Computed values

| crystal | space group | case | theory | volume [A^3/atom] | experiment |
|---|---|---|---|---|---|
| Au3CsS2 | P-3m1 | - | PET-OMAD-S (machine-learned potential) | 28.7 | volume 28.11 Å³/atom (diffraction) |
| MgO3Zn2 | I-4m2 | - | RPBE+D3 | 12.4 | - |
| alpha-quartz silicon dioxide | P3121 | - | DFT-PBEsol | 12.9 | volume 12.55 Å³/atom (diffraction) |
| Mg4AgPd3Sb4 | P-43m | - | PET-OMAD-S (machine-learned potential) | 21.0 | - |
| ordered Ga0.5Al0.5P | P3m1 | +1% uniaxial strain along [0001] | PET-OMat-S (machine-learned potential) | 21.0 | - |
| cadmium telluride | - | at 4 GPa | PET-MAD-S 1.6 (machine-learned potential) | 32.3 | CdTe (F-43m) at ambient pressure: volume 34.01 Å³/atom (diffraction) |
| ordered Ge0.75Si0.25 | P-4m2 | -1.5% biaxial strain in the (001) plane | DFT-PBEsol | 21.6 | - |
| magnesium silicide | Fm-3m | - | DFT (LDA) | 20.8 | volume 21.22 Å³/atom (diffraction) |
| double perovskite barium zinc tungstate | - | at 2 GPa | PET-OMat-S (machine-learned potential) | 13.8 | Ba2ZnWO6 (Fm-3m) at ambient pressure: volume 13.37 Å³/atom (diffraction) |
| rock-salt CaSe | Fm-3m | - | DFT (r2SCAN) | 26.2 | - |
| AlBN2 | Cm | - | DFT-PBE | 8.3 | - |
| Pt | Fm-3m | - | DFT (LDA) | 14.7 | volume 15.08 Å³/atom (diffraction) |
| CsCl-type InY | - | - | DFT-PBEsol | 25.4 | volume 27.65 Å³/atom (diffraction) |
| ordered In0.5Ga0.5N | R3m | +3.6% uniaxial strain along [0001] | PET-OMat-S (machine-learned potential) | 14.2 | - |
| maldonite (Au2Bi) | - | at 6 GPa | DFT (LDA) | 19.8 | Au2Bi (Fd-3m) at ambient pressure: volume 20.87 Å³/atom (diffraction) |
| cubic boron arsenide | F-43m | - | DFT-PBE | 14.0 | volume 13.63 Å³/atom (diffraction) |
| rock-salt strontium selenide | - | - | DFT-PBEsol | 29.8 | volume 30.23 Å³/atom (diffraction) |
| Ti3AlC | Pm-3m | -2.25% biaxial strain in the (001) plane | PET-OMAD-S (machine-learned potential) | 13.7 | - |
| rock-salt ZrC | Fm-3m | - | DFT-PBEsol | 12.7 | volume 12.98 Å³/atom (298 K, diffraction) |
| C4NbTa2Ti | I-4m2 | - | PET-OMAD-S (machine-learned potential) | 10.7 | - |
| Mo3Ta | P4/mmm | - | DFT-PBEsol | 15.8 | - |
| 3C-silicon carbide | F-43m | -0.5% biaxial strain in the (001) plane | DFT-PBEsol | 10.3 | unstrained SiC (F-43m): volume 10.35 Å³/atom (diffraction) |
| B1 rubidium hydride | - | - | DFT (LDA) | 24.2 | volume 27.35 Å³/atom (298 K, diffraction) |
| ordered Na1.25Li0.75Te | P-43m | - | PET-OMAD-S (machine-learned potential) | 28.5 | - |
| zinc-blende AlAs | F-43m | -1% uniaxial strain along [111] | DFT-PBEsol | 22.7 | unstrained AlAs (F-43m): volume 22.67 Å³/atom (diffraction) |
| B3 beryllium sulphide | - | - | PET-OMat-S (machine-learned potential) | 14.5 | - |
| ordered ZnS0.5Se0.5 | P3m1 | +1.6% biaxial strain in the (0001) plane | DFT-PBE | 22.3 | - |
| ordered Sc0.5In0.5N | P-4m2 | - | DFT-PBEsol | 14.8 | - |
| PbHgO2 | R-3m | - | vdW-DF-C09 | 20.1 | - |
| tetragonal lanthanum dicarbide | - | - | DFT-PBEsol | 16.5 | volume 16.95 Å³/atom (diffraction) |
| rutile zinc difluoride | - | at 6 GPa | DFT-PBEsol | 11.1 | ZnF2 (P42/mnm) at ambient pressure: volume 11.56 Å³/atom (293 K, diffraction) |
| C15 TaV2 | Fd-3m | - | SevenNet-l3i5 (machine-learned potential) | 15.2 | volume 15.29 Å³/atom (diffraction) |